crystal  symmetry  system  method  remark  result  experiment
SrAl2H8  C2/m  -  hybrid DFT (HSE06)  -  formation energy -0.2 eV/atom  -
GdNi2RhB  P4/mmm  -  DFT (r2SCAN)  -  density 9.53 g/cm³; energy above competing phases 96 meV/atom; cohesive energy 5.47 eV/atom; states at Fermi level 0.69 per eV per atom  -
xenotime YPO4  I41/amd  -  DFT (PBE)  -  density 4.14 g/cm³; energy above competing phases -154 meV/atom; cohesive energy 6.38 eV/atom  density = 4.307 g/cm³ (xenotime (zircon type), 299 K, X-ray diffraction)
monoclinic Na3VF6  -  -  r²SCAN+U  the magnetic order is undecided  net magnetic moment 0.2 μB/atom  -
CsNbF6  R-3  -  DFT (r2SCAN)  -  volume 18 Å³/atom  volume = 18.22 Å³/atom (diffraction)
Fr2GeRnF6  I4/mmm  compare: mixture  RPBE  -  volume in RPBE 29.78 Å³ per atom; formation energy in RPBE -2.333 eV per atom  -
Be2AlB  Cmcm  -  DFT (r2SCAN)  -  net magnetic moment 0.0 μB/atom  -
Pt2Xe3F14  P-1  -  r²SCAN+D4  -  formation energy -1.1 eV/atom  -
LiVMoO6  Immm  -  DFT (PBE)  -  formation energy -2.2 eV/atom  -
Li2ThO3  Immm  -  DFT (r2SCAN)  -  density 6.40 g/cm³; cohesive energy 5.81 eV/atom  -
Ra2FeRuO6  P-6m2  -  r²SCAN+U  -  computed band gap 1.3 eV  -
AlRuO4  C2/m  -  r²SCAN+rVV10  -  net magnetic moment 0.0 μB/atom  -
K2NiF5  P4/mmm  -  hybrid DFT (HSE06)  -  largest atomic moment 0.85 μB; magnetisation 0.00 T; lead of parallel spins over the best other order -72 meV per magnetic atom  -
AsCl3  R-3  -  r²SCAN+D4  -  density 2.42 g/cm³; energy above competing phases 20 meV/atom  -
NaAgS  C2/m  -  r²SCAN+rVV10  -  volume 21 Å³/atom  -
CaLaB8  Cmmm  -  DFT (PBE)  -  computed band gap 0.0 eV  -
ZrTi2N3I3  P2_1/m  -  hybrid DFT (HSE06)  -  computed least direct gap 1.10 eV  -
Sr2FeRuO6  P4/mmm  -  DFT (r2SCAN)  -  formation energy -2.2 eV/atom  -
NdAsO4  I4_1/a  -  DFT (r2SCAN)  -  volume 13 Å³/atom  -
LaIr2Si2  I4/mmm  -  DFT (PBEsol)  -  density 11.16 g/cm³; states at Fermi level 0.42 per eV per atom  -
Cs2TlLuI6  Fm-3m  -  HSEsol  -  computed band gap 3.8 eV  -
Tl4BaSnTe4  P2/m  -  r²SCAN+rVV10  -  formation energy -0.7 eV/atom  -
NaYMgSe3  R3m  -  hybrid DFT (HSE06)  -  computed least direct gap 3.55 eV  -
RaCl2  Fm-3m  -  DFT (PBE)  -  volume 36 Å³/atom  -
Ti3PdO  Pm-3m  -  DFT (PBE)  -  net magnetic moment 0.1 μB/atom  -
Hf6NiGe2  I4/m  -  DFT (r2SCAN)  -  density 12.49 g/cm³; energy above competing phases 35 meV/atom; cohesive energy 6.18 eV/atom; states at Fermi level 0.77 per eV per atom  -
KNi2Se2  I4/mmm  -  r²SCAN+rVV10  -  largest atomic moment 0.94 μB; magnetisation 0.27 T; size of the spin polarisation at Fermi level 26 %; lead of parallel spins over the best other order 6.7 meV per magnetic atom  -
Cs2MnPdCl6  R-3m  transition: Néel  r²SCAN linear response, Monte Carlo  -  Néel temperature by linear response 426 K  -
Ba2AsF  Pmmn  -  DFT (r2SCAN)  -  density 4.80 g/cm³; energy above competing phases 33 meV/atom; cohesive energy 4.33 eV/atom  -
SrAl2  Imma  -  DFT (r2SCAN)  -  formation energy -0.3 eV/atom  -
Fe2VO4  R3m  transition: Curie  PBE force theorem  -  Curie-Weiss temperature by the force theorem -1045 K; magnon bandwidth by the force theorem 280 meV; spin-wave stiffness by the force theorem 1523 meV Å²  Fe2VO4 (spinel, Fd-3m): Curie-Weiss temperature = -550 K (asymptotic, from Néel hyperbola fit)
LaYMn2O6  Pmc2_1  -  r²SCAN+U  -  largest atomic moment 3.35 μB; magnetisation 0.78 T; lead of parallel spins over the best other order 1 meV per magnetic atom  -